Simulation summary

Within r²SCAN, Ba2LaO6Pa (Fm-3m) is found to have a calculated bandgap of 3.8 eV.

Within r²SCAN, ScTc (Pm-3m) (without spin polarization) is found to have a calculated bandgap of 0.0 eV.

Within PBE0, Ba5F32Pb11 (I4/mmm) is found to have a calculated bandgap of 6.5 eV.

Cs2LiAl3F12 (R-3m) was studied in an optimally tuned hybrid with spin-orbit coupling, where its calculated bandgap equals 13.3 eV.

Cs2MgGe4 (F-43m) (start: HSE06) was studied in GW (G0W0 from HSE06), where its calculated bandgap equals 2.0 eV.

Within GGA-PBE, Os5Ta2Ti3 (P4/mmm) is found to have a calculated bandgap of 0.0 eV.

BiCuI4 (Imma) was studied in HSE06, where its calculated bandgap equals 1.8 eV.

Br4CrMn (P21212) was studied in r2SCAN+U+rVV10, where its calculated bandgap equals 1.4 eV.

Within HSE06, Ca2P2SiZn3 (P63/mmc) is found to have a calculated bandgap of 0.1 eV.

Tl2PdI4Br2 (Pc) was studied in HSE06, where its calculated bandgap equals 0.9 eV.

Within HSE06, GaI6Ir (F222) is found to have a calculated bandgap of 1.6 eV.

C2Na2Pd (P-3m1) was studied in r²SCAN, where its calculated bandgap equals 1.0 eV. When it is measured, the smallest direct gap is 2.09 eV (powder, diffuse reflectance).

Within r²SCAN, AuSiY (P-6m2) is found to have a calculated bandgap of 0.0 eV.

Within rev-vdW-DF2, Rb3I2 (R32) is found to have a calculated bandgap of 0.0 eV.

Ga6Hg3S11 (P1) was studied in r²SCAN, where its calculated bandgap equals 1.9 eV.

Ba2O6PbW (R-3) was studied in HSEsol, where its calculated bandgap equals 2.9 eV.